compound & space group & system & measured & functional & remark & result \\
\hline
cesium nickel boride (CsNi$_2$B$_2$) & P2$_1$/c & - & - & r2SCAN & - & formation energy -0.20 eV per atom \\
barium silver silicide (Ba$_4$Ag$_3$Si$_{20}$) & R3c & (11$\bar{2}$0) facet & - & r2SCAN & - & surface energy 0.89 J/m² \\
RhPdCu3Be5 & R3m & (11-20) surface & - & r2SCAN & on (11−20), next to Be, Cu and Rh & energy of H2's fragments side by side in r2SCAN -1.29 eV \\
alpha-Ga$_4$GeO$_8$ & - & - & - & r2SCAN & - & formation energy -2.02 eV per atom \\
aluminum molybdenum oxide (Al$_4$Mo$_2$O$_9$) & P$\bar{3}$c1 & - & - & r2SCAN & - & magnetic moment 0.00 μB per atom \\
La & P4$_1$32 & - & - & r2SCAN+rVV10 & - & mean surface energy of the equilibrium shape 0.87 J/m²; flatness of the equilibrium shape 1; elongation of the equilibrium shape 1; sphericity of the equilibrium shape 0.99; formation energy of a 5 nm particle 0.315 eV per atom \\
copper magnesium tin selenide (Cu$_2$MgSnSe$_4$) & I$\bar{4}$ & (1 2 3) facet & - & r2SCAN & may be polar & surface energy 0.49 J/m² \\
RuB2 & Pmmn & - & volume = 8.97 Å³/atom (diffraction) & r2SCAN & - & volume 9.0 Å³ per atom \\
olivine-type Mg$_2$SnS$_4$(1 0 0) slab & - & - & - & r2SCAN & - & surface energy 0.45 J/m² \\
actinium tungsten oxide (Ac$_6$WO$_{12}$) & R$\bar{3}$ & (21$\bar{3}$1) facet & - & r2SCAN & - & ionization energy 5.09 eV \\
Na$_3$Ga$_3$As$_4$O$_{12}$ & I$\bar{4}$3d & - & - & HSE06 & - & theoretical band gap 5.46 eV \\
tin tantalum oxide (SnTa$_2$O$_6$) & C2/c & - & - & r2SCAN+rVV10 & - & shear modulus 74 GPa; Young's modulus 185 GPa \\
Au2GaGe3As & Fmm2 & - & - & r2SCAN & - & magnetic moment 0.00 μB per atom \\
Na2PtSe2 & Cmc21 & - & - & r2SCAN & - & magnetic moment 0.00 μB per atom \\
ε-Cu3Sn & Cmcm & (010) surface & - & RPBE & on (010), next to Cu & barrier to splitting adsorbed O2 in RPBE 0.03 eV \\
Sc3AuZn2N & Fd-3m & - & - & r2SCAN & - & formation energy -0.99 eV per atom \\